Computed values

Compound  Space group  Method  Average volume per atom [Å^3/atom]  measured
Ta3Sb2O10F  R3, No. 146  r2SCAN+rVV10  15  -
LiOsO4  P-1, No. 2  r²SCAN  11  -
ZrOs2IrBe2  Cmmm, No. 65  r²SCAN  14  -
Na2MnTeO6  R3  r²SCAN  12  -
KSiBO4  P-6, No. 174  HSE  12  -
LiYCo4  F-43m, No. 216  r²SCAN  14  -
BaPd4Ge4  I422, No. 97  r²SCAN  20  -
CrTiF6  P-1  r2SCAN+U  13  -
Ca3NbN3  Cmcm, No. 63  r²SCAN  17  -
K2LiVSe4  Fddd, No. 70  GGA-PBE  30  -
δ-Al(OH)3  -  r²SCAN  7  Al(OH)3 (P21/c): volume 7.64 Å³/atom (diffraction)
CsKVF7  Pmmn, No. 59  r2SCAN+U  18  -